Calculated properties

With MACE-MPA-0 (machine-learned potential), we obtain for Ti3W2Si3 (P63/mcm, No. 193) a compression modulus of 200 GPa.
Calculations on zinc-blende CdSe (F-43m) with PET-OMAD-S (machine-learned potential) yield a compression modulus of 51 GPa. Measurements on CdSe (wurtzite, P63mc) find a bulk modulus of 53 GPa.
Calculations on B3Al2As5 (C2) with PBE yield a compression modulus of 97 GPa.
Calculations on TlAlSSe (P4/mmm, No. 123) with PET-OMat-S (machine-learned potential) yield a compression modulus of 50 GPa.